We ran SevenNet-l3i5+D3(BJ) (machine-learned potential) on ordered Hf₀.₅Zr₀.₅S₂ (space group C2/m) and found that its V/N is 21.9 Å3/atom.
When α-quartz GeO2 (space group P3221) is calculated with DFT (PBEsol), the V/N is 13.6 Å3/atom. When GeO2 (P3221) is measured, the volume is 13.53 Å³/atom (diffraction).
When Al₄PtCuTa₂ (space group Cmmm) is calculated with DFT (PBE), the V/N is 15.9 Å3/atom.
We ran MACE-MPA-0 (machine-learned potential) on ordered In₀.₅Al₀.₅GaO₃ (space group R3) and found that its V/N is 10.4 Å3/atom.
When Ni₃Pt₂ (space group C2/m) is calculated with DFT (PBE), the V/N is 13.0 Å3/atom.
We ran SevenNet-l3i5 (machine-learned potential) on bronze-phase TiO₂ and found that its V/N is 12.2 Å3/atom. Experimentally, TiO2 (P42/mnm) has a volume of 10.40 Å³/atom (diffraction).
We ran MACE-MPA-0 (machine-learned potential) on lithium-intercalated graphite (LiC₆) and found that its V/N is 8.5 Å3/atom.
We ran DFT (PBE) on Au (space group R-3m) and found that its V/N is 18.0 Å3/atom. When Au (Fm-3m) is measured, the volume is 16.96 Å³/atom (diffraction).
We ran DFT (PBEsol) on HfTiNbN3 (space group Imm2) and found that its V/N is 10.5 Å3/atom.
We ran PET-OMat-S (machine-learned potential) on Ta₅As₄ (space group I4/m) and found that its V/N is 18.7 Å3/atom. In experiments on it, the volume is 18.29 Å³/atom (diffraction).
When zinc-blende ZnS (space group F4̄3m) is calculated with DFT (PBEsol), the V/N is 19.2 Å3/atom. Measurements on it find a volume of 19.09 Å³/atom (diffraction).
When Ni4GeSi (space group Pmn21) is calculated with MACE-MPA-0 (machine-learned potential), the V/N is 11.4 Å3/atom.